CoCu (space group P3m1)
functional: DFT (PBE)
average volume per atom: 11.4 Å³ per atom

Nd₂MnRu₄C₄ (space group Pbam)
functional: DFT (PBE)
average volume per atom: 12.6 Å³ per atom

ferroelectric LiNbO₃ (space group R3c), under biaxial strain of +1.6% in the (10-10) plane
functional: PET-OMAD-S (machine-learned potential)
average volume per atom: 10.8 Å³ per atom
measured: unstrained LiNbO3 (R3c): volume 10.62 Å³/atom (293 K, diffraction)

LaSc₂BiO₆ (space group R3)
functional: r²SCAN+D3(BJ)-ATM
average volume per atom: 13.4 Å³ per atom

WVS₂Se₂ (space group P3m1), under biaxial strain of +1% in the (0001) plane
functional: PBE+D3(BJ)
average volume per atom: 18.5 Å³ per atom

Sc₂InGaO₆ (space group P-6m2), at 6 GPa
functional: SevenNet-l3i5 (machine-learned potential)
average volume per atom: 12.0 Å³ per atom

GeSiCSn (space group P3m1)
functional: DFT (PBEsol)
average volume per atom: 18.3 Å³ per atom

Cs2TlBiF6 (space group Fm-3m)
functional: PET-OMAD-S (machine-learned potential)
average volume per atom: 23.2 Å³ per atom
measured: volume 23.01 Å³/atom (diffraction)

ZrTiS₄ (space group P-4m2), at 8 GPa
functional: GFN1-xTB (tight binding)
average volume per atom: 17.1 Å³ per atom

In₃GaP₄ (space group R3m)
functional: PET-OMAD-S (machine-learned potential)
average volume per atom: 24.1 Å³ per atom

PbGe₂C (space group P3m1), at 1 GPa
functional: rev-vdW-DF2
average volume per atom: 19.3 Å³ per atom

LaPd2Ga3 (space group P6/mmm)
functional: DFT (PBEsol)
average volume per atom: 17.9 Å³ per atom
measured: volume 18.29 Å³/atom (diffraction)

HfVN₂ (space group P-6m2)
functional: DFT (PBEsol)
average volume per atom: 11.8 Å³ per atom

FeB-type TiSi, uniaxial strain ε = +0.8% along [010]
functional: DFT (PBEsol)
average volume per atom: 14.6 Å³ per atom

Ag3Cu2In (space group P-6m2), +1.5% biaxial strain in the (0001) plane
functional: PET-OMat-S (machine-learned potential)
average volume per atom: 17.2 Å³ per atom

Li2In2SeS3 (space group C2)
functional: DFT (PBEsol)
average volume per atom: 23.2 Å³ per atom

GeSiO₄ (space group P321), under biaxial strain of -1.6% in the (0001) plane
functional: CHGNet 0.3.0 (machine-learned potential)
average volume per atom: 16.6 Å³ per atom

rock-salt SiC
functional: DFT (PBEsol)
average volume per atom: 8.2 Å³ per atom
measured: SiC (24-layer polytype, R3m): volume 10.37 Å³/atom (diffraction)

Al₄SbPAs₂ (space group Pm)
functional: DFT (r2SCAN)
average volume per atom: 23.8 Å³ per atom

TaNbV2O10 (space group Pm)
functional: PET-MAD-S 1.6 (machine-learned potential)
average volume per atom: 13.0 Å³ per atom

vacancy-ordered double perovskite Rb2SnCl6 (space group Fm-3m)
functional: PET-OMAD-S (machine-learned potential)
average volume per atom: 28.6 Å³ per atom
measured: volume 28.94 Å³/atom (diffraction)

NbZrTaO₆ (space group P3m1)
functional: DFT (PBE)
average volume per atom: 10.7 Å³ per atom

AuGaSeTe (space group R3m), under biaxial strain of +0.5% in the (0001) plane
functional: DFT (PBEsol)
average volume per atom: 27.3 Å³ per atom

C40 CrSi₂ (space group P6₂22)
functional: DFT (PBEsol)
average volume per atom: 11.6 Å³ per atom
measured: volume 12.02 Å³/atom (diffraction)